Computed values

According to r2SCAN, SrCuTiS₃ [Cmcm] has an E_f of -1.56 eV/atom.

According to r²SCAN+DMFT at 600 K, paramagnetic, Ni₂Mo₃O₈ [P6₃mc] has a max. local √⟨m_z²⟩ (DMFT) of 1.94 μ_B, a largest long-lived local moment along one axis in paramagnetic DMFT of 1.91 μ_B and an E_g (DMFT, paramagnetic) of 1.7 eV. As measured, it has a band gap of 1.7 eV (polar hexagonal A2Mo3O8 (kamiokite type), single crystal, optical transmittance).

According to r²SCAN+U, La2NiO4 [Cmce] has a maximum altermagnetic spin splitting of 0.15 eV, an average altermagnetic spin splitting of 0.015 eV and an energy of the lowest non-altermagnetic order relative to the lowest altermagnetic order of -0.2 meV per magnetic atom.

According to r2SCAN, Mn2RhIr [P4/mmm] has a maximum local magnetic moment of 3.54 μ_B, a magnetization of 0.00 T, an abs(P(E_F)) of 0.00 % and an energy of the lowest non-ferromagnetic order relative to the ferromagnetic state of -73 meV per magnetic atom.

According to r2SCAN, TlAgBiF6 [Cmmm] has a D_calc of 7.53 g/cc, a formation energy ΔE_cp relative to the most competing phases of 42 meV per atom and an E_coh of 3.45 eV/atom.

At the r²SCAN+U level, CuTi2MoO6 [P-1] shows an E_f of -2.51 eV/atom.

At the r2SCAN level, LiCo₂Rh [Pm] shows an E_f of -0.05 eV/atom.

At the r2SCAN level, Cu₅AlO₄ [R-3m] shows a D_calc of 6.00 g/cc, a formation energy ΔE_cp relative to the most competing phases of 80 meV per atom and an E_coh of 4.59 eV/atom.

According to r²SCAN+U, BaNi₂HfO₆ [C2] has a volume of 14.5 A^3/atom.

At the r²SCAN+U level, CsWTcO₅F [Imma] shows a volume of 15.4 A^3/atom.

At the r²SCAN+rVV10 level, HgAuTe₂ [C2/m] shows a modulus of elasticity in shear of 19 GPa and a Young's modulus E of 47 GPa.

According to PBEsol, Sc₃HfIrPt₃BiSb₃ [R3m] has a volume of 21.2 A^3/atom.

According to r2SCAN, Co₃O₂F₄ [P4₂/mnm] has a maximum altermagnetic spin splitting of 0.23 eV, an average altermagnetic spin splitting of 0.047 eV and an energy of the lowest non-altermagnetic order relative to the lowest altermagnetic order of 3.0 meV per magnetic atom.

At the r²SCAN+rVV10 level, Te₂Se₂O₃ [P-62c] shows an E_f of -0.54 eV/atom.

According to r²SCAN+rVV10, FeGa₂Te₅ [P2₁/c] has a D_calc of 5.78 g/cc, a formation energy ΔE_cp relative to the most competing phases of 47 meV per atom, an E_coh of 3.17 eV/atom and a density of states at the Fermi energy of 0.16 per eV per atom.

At the r²SCAN+rVV10 level, Cu₅AgP₂ [P-4] shows a D_calc of 7.68 g/cc, a formation energy ΔE_cp relative to the most competing phases of 68 meV per atom, an E_coh of 3.89 eV/atom and a density of states at the Fermi energy of 0.29 per eV per atom.